| crystal | space group | case | theory | remark | result | experiment |
|---|---|---|---|---|---|---|
| LaBi2O4Br | P4/mmm | +1.6% uniaxial strain along [100] | r2SCAN+D3(BJ)-ATM | - | static relative permittivity 34 | - |
| PdTi | P4/mmm | - | GGA-PBEsol | - | heat of formation -0.5 eV atom⁻¹ | - |
| Na3H2At | I4/mmm | - | GGA-PBEsol | without LO-TO splitting | highest optical phonon frequency at Γ 760 1/cm | - |
| GaNi2Co | P4/mmm | uniaxially strained by -1% along [001] | rVV10 | - | cell volume per atom 12 Å3/atom | - |
| Pt2InSi2 | C2/m | - | GGA-PBEsol | - | Θ_D (elastic) 293.6 K | - |
| TaAgCs2Se4 | Fddd | - | r2SCAN meta-GGA | - | electron band mass 2.88 m₀ | - |
| alpha-KrF2 | I4/mmm | at 4 GPa | r2SCAN+D3(BJ) | - | wavenumber of the lowest-lying optical phonon at the Brillouin zone centre (negative if imaginary) 191.3 1/cm | - |
| w-boron nitride | - | uniaxially strained by +1.2% along [11-20] | HSE06 hybrid DFT | - | calculated minimum direct band gap 9.819 eV | BN (hexagonal (h-BN), P63/mmc): smallest direct gap = 6.4 eV (film, 300 K, photocurrent spectroscopy) |